DFT results

## Mg<sub>4</sub>Sr<sub>3</sub>Si<sub>4</sub> (space group Immm), Fe interstitial
r2SCAN results
Fe binding energy (one added atom): -2.38 eV
ΔV on adding one Fe atom: 12.3 Å3
change in total cell magnetisation on addition of one iron atom: 2.7 Bohr magnetons

## VTi<sub>3</sub>C<sub>4</sub> (space group Cmmm)
r2SCAN results
K<sub>0</sub>: 278 GPa

## PrPO<sub>4</sub> (space group I4<sub>1</sub>/amd)
r2SCAN results
E<sub>form</sub>: -3.21 eV atom⁻¹
measured: PrPO4 (P21/c): formation enthalpy -1983 kJ/mol (powder, 298 K, oxide melt solution calorimetry)

## Mg<sub>3</sub>Se<sub>2</sub>S (space group Cc), Mg-site Cu
r2SCAN+rVV10, against HSE06's band edges results
donor energy level below the bottom of the conduction band: 3.30 eV
energy of the defect's acceptor level (E<sub>VBM</sub> = 0): 1.69 eV
distance of the deepest charge transition level from the closer band edge: 1.69 eV

## Ta2RhH2 (space group I4/mmm)
r2SCAN results
K<sub>0</sub>: 239 GPa

## In4PbBi4 (space group I4/m)
r2SCAN+rVV10 results
density: 9.50 g/cm^3
ΔE vs. competing phases: 110 meV/atom
E<sub>coh</sub> per atom: 2.58 eV atom⁻¹
total density of states (TDOS) at E<sub>F</sub>: 0.56 per eV per atom

## GaHf (space group Pbcm), (011) surface plane
r2SCAN results
surface energy σ: 1.84 J/m^2

## Sn<sub>4</sub>Cu<sub>8</sub>Sr<sub>3</sub> (space group P6<sub>3</sub>mc)
r2SCAN results
density: 7.03 g/cm^3
ΔE vs. competing phases: 54 meV/atom
E<sub>coh</sub> per atom: 3.59 eV atom⁻¹
total density of states (TDOS) at E<sub>F</sub>: 0.36 per eV per atom